Simulation summary

## Nb2MoRu (space group P4/mmm), on the lattice of Nb2MoCo
DFT (PBEsol) results
remark: doubtful
mean Fermi velocity: 3.675 10⁵ m/s

## tetragonal FeNi5Al2 (space group I4/mmm)
PET-OMat-S (machine-learned potential) results
lowest optical phonon at the zone centre (negative if imaginary): 112.8 cm⁻¹

## monoclinic Co2P2O7 (space group P21/c)
DFT (PBEsol) results
volume: 10.6 Å³ per atom
measured: volume = 10.99 Å³/atom (173 K, diffraction)

## orthorhombic Y2TaCo2 (space group Immm), -1.5% (001) biaxial strain
r2SCAN meta-GGA results
density of states within about 0.2 eV of the Fermi level: 0.866 states/eV per atom
energy relative to the unstrained cell: 6.147 meV/atom
mean in-plane stress, positive in tension: -3.507 GPa

## tetragonal Pd7PbP2 (space group I4/mmm)
r2SCAN meta-GGA results
density: 10.56 g/cm³
mean distance to the nearest neighbour: 2.499 Å
lattice constant a: 4.000 Å
lattice constant c: 19.92 Å
mean distance from the P site to its 8 nearest neighbours: 2.443 Å

## triclinic Nb3VO10 (space group P1)
r2SCAN meta-GGA results
computed band gap: 2.35 eV

## tetragonal EuAuP (space group I-4m2)
PET-OMat-S (machine-learned potential) results
shear modulus (Hill average): 33.23 GPa
Young's modulus (Hill average): 85.84 GPa
elastic constant C11: 109.5 GPa
elastic constant C12: 40.48 GPa
elastic constant C13: 46.30 GPa
elastic constant C33: 136.9 GPa

## monoclinic C4H7BrClNS2 (space group Cc), pressure: 0.5 GPa
rVV10 results
volume: 12.5 Å³ per atom

## cubic MgBe3Se4 (space group P-43m), -3% (001) biaxial strain
HSE06 hybrid DFT results
computed band gap: 3.37 eV

## tetragonal IrPtNi2Al4 (space group I4mm)
r²SCAN-L results
volume: 13.1 Å³ per atom

## monoclinic ScInSe3 (space group P21/m)
DFT-LDA results
remark: doubtful: it includes the strain energy of another functional's geometry
formation energy: -1.09 eV per atom

## monoclinic Li2UTe3 (space group C2/m)
PBEsol+U+SOC results
largest spin moment on one atom: 2.008 μB
largest orbital moment on one atom, in size: 3.325 μB

## Pb3Zn2S5 (space group I4/mmm)
r²SCAN+rVV10 results
volume: 22.8 Å³ per atom

## rhombohedral Sc4RhCo2Ag (space group R-3m)
DFT (PBEsol) results
density of states within about 0.2 eV of the Fermi level: 0.625 states/eV per atom

## hexagonal VNi7 (space group P-6m2), at the lattice parameters of HfNi7
rVV10 results
remark: doubtful: the average over energy may be far from the value at the Fermi level itself, and can even change the other way
density of states within about 0.2 eV of the Fermi level: 1.692 states/eV per atom

## orthorhombic TiCu2 (space group Cmcm)
rVV10 results
density of states within about 0.2 eV of the Fermi level: 0.869 states/eV per atom
spin polarisation near the Fermi level: 13.12 %
largest spin moment on one atom: 0.512 μB

## CsNa2TaSe3O (space group Cm)
DFT (PBEsol) results
volume: 28.4 Å³ per atom

## orthorhombic Na2PtS2 (space group Immm), +0.8% strain applied along the [010] axis
r2SCAN meta-GGA results
remark: doubtful
mean electron effective mass: 0.43 electron masses

## monoclinic NaGaCr2O8 (space group C2/m)
r2SCAN meta-GGA results
computed band gap: 2.26 eV

## orthorhombic ScOF (space group Pmmn)
SevenNet-l3i5+D3(BJ) (machine-learned potential) results
formation energy: -3.78 eV per atom

## D019 WIr3
DFT (PBEsol) results
volume: 14.3 Å³ per atom
measured: volume = 14.35 Å³/atom (diffraction)

## orthorhombic TiAlO3 (space group Pnma)
DFT (PBEsol) results
volume: 9.0 Å³ per atom

## tetragonal ordered SrRhGe0.5Si0.5 (space group P4mm), -1% (001) biaxial strain
vdW-DF3-opt1 results
density of states within about 0.2 eV of the Fermi level: 0.540 states/eV per atom
mean in-plane stress, positive in tension: -1.304 GPa

## Y4Au3Zn (space group P4/mmm), -3% biaxial strain in the (001) plane, other dimensions held
PET-OMAD-S (machine-learned potential) results
energy relative to the unstrained cell: 23.92 meV/atom
mean in-plane stress, positive in tension: -6.109 GPa